SrCaNi2Zn2 (space group Pmc21, No. 26); r2SCAN meta-GGA; volume: 19 Å³/atom
Zr12Si4CO32 (space group P1, No. 1), spin-paired calculation; r2SCAN meta-GGA; volume: 11 Å³/atom
BaCa7Zr12O32 (space group Cm, No. 8); r2SCAN meta-GGA; volume: 15 Å³/atom
Hg5Cd2 (space group C2/m, No. 12); r2SCAN+rVV10; volume: 24 Å³/atom
Y2AgTe (space group R-3m, No. 166); r2SCAN+rVV10; volume: 28 Å³/atom
Pb3O4 (space group P42/mbc, No. 135); r2SCAN meta-GGA; volume: 19 Å³/atom [measured: volume = 18.20 Å³/atom (293 K, diffraction)]
Ba5Mg4Au4 (space group C2/m, No. 12); r2SCAN meta-GGA; volume: 35 Å³/atom
BeAu2SiSe4 (space group I-4, No. 82); r2SCAN+rVV10; volume: 22 Å³/atom
CaB2O4 (space group Pbcn); r2SCAN meta-GGA; volume: 11 Å³/atom [measured: volume = 10.98 Å³/atom (diffraction)]
Bi11SbF36 (space group C2, No. 5), spin-paired calculation; r2SCAN0; volume: 13 Å³/atom
Pd6Au2Al (space group C2/m); r2SCAN meta-GGA; volume: 15 Å³/atom
BeTe (space group P4/nmm, No. 129); r2SCAN+rVV10; volume: 24 Å³/atom